Calculated properties

In the lab, CoSi2 (Fm-3m) shows a work function of 4.4 eV. We ran r2SCAN+rVV10//rev-vdW-DF2 on CoSi2(311) surface (Fm-3m) (outer planes as cut: Co/Si/Si/Co at depths of 0.0/0.4/1.2/1.6 Å) (remark: not checked against measurements) and found that its work function is 4.17 eV.
When Sb-substituted Cu(111) with 25% Sb in the first atomic layer is calculated with RPBE (remark: the added element's arrangement is assumed), the work function is 4.20 eV.
We ran DFT-PBEsol on the (0 1 -1 12)-oriented surface of Ru (P63/mmc) (unreconstructed (0001) vicinal) (remark: not checked against measurements) and found that its work function is 4.94 eV.
Experimentally, Ni2Si (Pnma) has a work function of 4.94 eV. When Ni2Si(111) surface (Pnma) (outer planes as cut: Ni/Ni/Ni/Ni at depths of 0.0/0.2/0.3/0.5 Å, axes: 5.0 × 3.7 × 7.0 Å) is calculated with r2SCAN+rVV10//rev-vdW-DF2 (remark: not checked against measurements), the work function is 4.79 eV.
Experiment gives Al3Ta (phase not stated) a work function of 3 eV (1500 K, approximate). We ran r2SCAN+rVV10//rev-vdW-DF2 on Al3Ta(211) surface (I4/mmm) (outer planes as cut: Al/Al/Ta/Al at depths of 0.0/0.4/0.8/1.3 Å, axes: 3.8 × 3.8 × 8.6 Å) (remark: not checked against measurements) and found that its work function is 4.59 eV.
When the (3 -1 1) surface of Al (Fm-3m) (unreconstructed, vicinal to (100)) is calculated with RPBE on rescaled PBEsol geometries (remark: not checked against measurements), the work function is 4.10 eV.
We ran RPBE on rescaled PBEsol geometries on NiSi2(553) surface (fluorite structure, unreconstructed, terrace ending in a whole Si-Ni-Si layer, vicinal to (111), third lowest-energy edge termination in PBEsol at midway chemical potentials, whose least coordinated atom is Si with 4 neighbours, with 1 more Si atom per period than the crystal and its terraces would have) (remark: not checked against measurements) and found that its work function is 4.69 eV.
Experimentally, TaSi2 (P6422) has a work function of 4.75 eV. We ran r2SCAN+rVV10//rev-vdW-DF2 on TaSi2(10-11) surface (P6422) (outer planes as cut: Si/Si/Si/TaSi at depths of 0.0/0.1/0.7/1.2 Å) (remark: not checked against measurements) and found that its work function is 5.03 eV.
Measurements on ZrSi2 (Cmcm) find a work function of 3.9 eV (approximate mid-value of reported values). When the (021) surface of ZrSi2 (Cmcm) (outer planes as cut: Si/Si/Zr/Zr at depths of 0.0/0.4/1.0/1.3 Å, axes: 3.7 × 14.8 × 3.7 Å) is calculated with optB88-vdW//rev-vdW-DF2 (remark: not checked against measurements), the work function is 4.93 eV.
We ran RPBE//rev-vdW-DF2 on the (110) surface of Al3Sc (Pm-3m) (outer planes as cut: AlSc/Al2/AlSc/Al2 at depths of 0.0/1.4/2.9/4.3 Å) (remark: not checked against measurements) and found that its work function is 3.52 eV.
When the (110) surface of Rh2Si (Pnma) (outer planes as cut: Si/Si/Rh/Rh at depths of 0.0/0.2/0.4/0.8 Å, axes: 5.5 × 3.9 × 7.4 Å) is calculated with optB88-vdW//rev-vdW-DF2 (remark: not checked against measurements), the work function is 4.86 eV.
When the (01-12) surface of AlN (P63mc) (wurtzite structure, 18.3 Å slab, relaxed in the 1×1 cell, a corrugated cut whose sides interlock by 0.61 Å, with N outermost on both sides) is calculated with DFT (r2SCAN) (remark: may depend on the slab's thickness), the work function (the lower of its 2 distinct values) is 4.54 eV and the work function (the higher of its 2 distinct values) is 5.53 eV.
We ran RPBE on rescaled PBEsol geometries on the (6 5 -1)-oriented surface of W (Im-3m) (unreconstructed (110) vicinal) (remark: not checked against measurements) and found that its work function is 4.52 eV.
When HfSi(101) surface (Pnma) (outer planes as cut: Si/Hf/Hf/Hf at depths of 0.0/0.1/1.1/1.5 Å, axes: 6.9 × 3.8 × 5.2 Å) is calculated with r2SCAN+rVV10//rev-vdW-DF2 (remark: not checked against measurements), the work function is 4.29 eV.
We ran rev-vdW-DF2 on PtAl2(110) surface (Fm-3m) (remark: not checked against measurements) and found that its work function is 4.68 eV.
Experimentally, PtSi (Pnma) has a work function of 4.97 eV. When PtSi(102) surface (Pnma) (outer planes as cut: Si/Pt/Si2/Pt at depths of 0.0/0.1/0.4/0.7 Å, axes: 5.7 × 3.6 × 6.0 Å) is calculated with rev-vdW-DF2 (remark: not checked against measurements), the work function is 4.95 eV.